DFT results

olivine-type Mg2SiS4 (Pnma) by a hybrid's calculation of manganese's light (HSE06 ΔSCF on r2SCAN+U's structure, scaled to measurement) => photon energy of Mn(II) emission 1.79 eV
HPC-Bi2O3, spin-unpolarized by r2SCAN => formation energy -1.23 eV/atom [lab value: Bi2O3 (P21/c): formation enthalpy -138 kcal/mol (298 K)]